Simulation summary

We ran HSE06@PBE on ordered W0.75Mo0.25Se2 (Cmcm) and found that its calculated band gap is 1.28 eV.
We ran GW (G0W0@PBEsol) on LiSAF (P312) (in the LiCaAlF6 lattice) and found that its calculated band gap is 11.99 eV. When unstrained LiSrAlF6 (P-31c) is measured, the optical gap is 10.4 eV (optical absorption edge).
We ran r²SCAN+SOC on SnAuZnLi (F-43m) (pressure: 4.5 GPa) and found that its calculated band gap is 0.00 eV.
We ran r²SCAN+D4 on γ-silicon nitride and found that its calculated band gap is 4.06 eV. Measurements on it find a band gap of 5.05 eV.
When Sc3B4N7 (Cm) (pressure: 2 GPa) is calculated with rVV10, the calculated band gap is 0.48 eV.
We ran GGA-PBEsol on B2 cobalt aluminide (in the CoFe lattice) and found that its calculated band gap is 0.00 eV. In experiments on unstrained CoAl (Pm-3m), the band gap is 0 eV (metallic, no gap).
When Cu6CSe (P-6m2) is calculated with GGA-PBEsol, the calculated band gap is 0.00 eV.
When ordered Mg0.25Zn0.75O (P3m1) ((0001) biaxial strain, ε = +1.6%) is calculated with GLLB-SC, the calculated band gap is 3.01 eV. Measurements on Mg0.25Zn0.75O (alloy, P63mc) find a band gap of 3.83 eV (film, optical absorption).